formula; space group; system; experiment; theory; remark; result
β-TaNO; P21/c; (001) slab, 5.1 Å film; -; DFT-PBE; -; electron affinity 4.6 eV
Hg1 K1 Sb1; P63/mmc; (11-20) slab, 9.6 Å film; -; DFT-HSE06; -; electron affinity 2.9 eV
chromium mononitride; I4/mmm; carbon on the nitrogen site, 1 in 16; -; DFT-PBEsol; -; "net spin moment of the cell 2.27 μB; largest spin moment on one atom 2.162 μB"
ordered WSe1.5S0.5; Cm; -; -; PBE+D3(BJ); -; computed band gap 0.8 eV
CoF2; P42/mnm; Fe substituting for Co, under -1.6% of biaxial strain in the (001) plane, 1 in 8; -; DFT-r2SCAN; doubtful: it includes the strain energy of another functional's geometry; substitution energy -0.3 eV
Al3P2As; P3m1; (11-20) surface, 3.9 Å film; -; AM05; doubtful: it includes the strain energy of another functional's geometry; surface energy 0.7 J/m²
GeBiSbTe4; R3m; sheet, 2 layers; -; DFT-PBEsol; doubtful: it includes the strain energy of another functional's geometry; cleavage energy 0.2 J/m²
ordered SrSe0.75S0.25; Pm-3m; -; -; DFT-PBEsol; -; volume 29 Å³ per atom
As1 Ga3 P2; Cc; -; -; GFN1-xTB (tight binding); -; volume 23 Å³ per atom
Cd1 Pb1 S1 Se1; R3m; (11-20) slab, 6.3 Å film; -; DFT-r2SCAN; -; electron affinity 3.6 eV
Hf1 Mo1 N2; P-6m2; -; -; BLYP; -; "density of states within about 0.2 eV of the Fermi level 0.631 states/eV per atom; mean Fermi velocity 2.801 10⁵ m/s"
rutile TiO2; P42/mnm; N substituting for O, 1 in 16; undoped TiO2 (rutile, P42/mnm): band gap = 3.05 eV (298 K); PBE+U; -; "computed widest gap near the Fermi level 1.466 eV; computed gap between filled and empty levels 0.613 eV"
cubic niobium monocarbide; -; (001) slab, 9.0 Å film; NbC (Fm-3m): mean surface energy = 2.35 J/m²; PET-MAD-S 1.6 (machine-learned potential); -; surface energy 1.4 J/m²
beta-Nb2N; P-31m; (11-20) surface, 10.5 Å film; -; DFT (LDA); -; density of states within about 0.2 eV of the Fermi level 0.626 states/eV per atom
ordered SnS1.5Te0.5; P3m1; -; -; PBE+D3(BJ); -; density of states within about 0.4 eV of the Fermi level 0.266 states/eV per atom
BaSr3Sn4O12; Pmm2; -; -; AM05; doubtful: it includes the strain energy of another functional's geometry; energy of mixing from SrSnO3 and BaSnO3 in the Imma structure 5.969 meV/atom
arsenic selenide; C2/m; two-dimensional structure, 4 layers; -; PBE+rVV10L; -; ionization potential 5.1 eV
ordered Sn0.375Ge0.625; Pmc21; arsenic on the germanium site (site 4 of 5), 10% As; -; r2SCAN+D3(BJ); -; density of states within about 0.4 eV of the Fermi level 0.156 states/eV per atom
RuPdGe2; Pmn21; -; -; DFT-PBE; -; volume 16 Å³ per atom
PdSi; Pmmn; -; -; LDA+SOC; -; "density of states within about 0.2 eV of the Fermi level 0.246 states/eV per atom; mean Fermi velocity 7.188 10⁵ m/s"
sodium hexafluorophosphate; Fm-3m; -; volume = 13.79 Å³/atom (diffraction); DFT-PBEsol; -; volume 15 Å³ per atom
Cd1 Na2 Sb2 Sr1; Pmc21; neutral cadmium-on-strontium antisite, 24-atom cell; -; DFT-r2SCAN; -; "mean outward shift of the defect site's first shell of neighbours -0.023 Å; largest shift of a host atom 0.282 Å"
Al3 S4; Fd-3m; neutral sulfur vacancy, 56-atom cell; -; AM05; -; density of states within about 0.4 eV of the Fermi level 0.200 states/eV per atom
tetragonal yttrium oxychloride; -; (100) slab, 7.8 Å film; -; DFT-PBE; -; surface energy 0.6 J/m²